Computed values

formula  space group  case  theory  remark  result  lab value
C3Si  R3m  (11-20) surface plane, slab thickness = 8.5 Å  r2SCAN meta-GGA  doubtful: so small a gap may close between the k-points  theoretical energy gap 0.05 eV  -
AsI3  R-3  -  PBE+D3(BJ)  -  mean clamped-ion dielectric constant 8.670; zero-frequency electronic refractive index (directional average) 2.944  electronic permittivity 3.9 (along c), refractive index 2.23 (D0_5 type, single crystal, along c)
Au3Y3SeS5  R3  -  HSE06 hybrid DFT  doubtful: it includes the strain energy of another functional's geometry  mixing enthalpy with respect to P3m1 AuYS2 and P3m1 AuYSe2 -16.97 meV per atom  -
lonsdaleite (C)  P6_3/mmc  (0001) surface plane, 6.2-Å-thick slab passivated with hydrogen  DFT (PBEsol)  -  nucleus-to-nucleus film thickness excluding hydrogen atoms 4.643 angstrom; closest contact distance among atoms other than hydrogen 1.526 angstrom  -
Ca3Ag3As2P  P-62m  -  PET-MAD-S 1.6 (machine-learned potential)  -  E_form -0.89 eV per atom  -
As2Se3  P2_1/c  two-dimensional structure, number of layers: 2  PBE+D3  -  ionization potential 5.12 eV  -
In2O3  C2/m  (0 0 1) surface plane, slab thickness = 6.6 Å  DFT (PBEsol)  -  ionization potential 6.70 eV  In2O3 (Ia-3): ionisation energy 8.15 eV
NiAsP  Pca2_1  -  DFT (PBE)  -  density of states within about 0.4 eV of the Fermi energy 0.215 states/eV per atom  -
AuZnP3  C2/m  -  DFT (PBE)  -  density of states within about 0.4 eV of the Fermi energy 0.260 states/eV per atom  -
InS  R3m  two-dimensional structure, number of layers: 4  revPBE+D3(BJ)  doubtful  ionization potential 5.96 eV  -
Janus PtSSe  -  two-dimensional structure, number of layers: 4  DFT-LDA  doubtful  density of states within about 0.2 eV of the Fermi energy 0.163 states/eV per atom  -
cubic perovskite BaRuO3  Pm-3m  Pb substituting for Ba, 1 in 7  HSE06 hybrid DFT  -  total spin moment ms of the cell 14 Bohr magnetons; maximum local spin moment 1.126 Bohr magnetons  -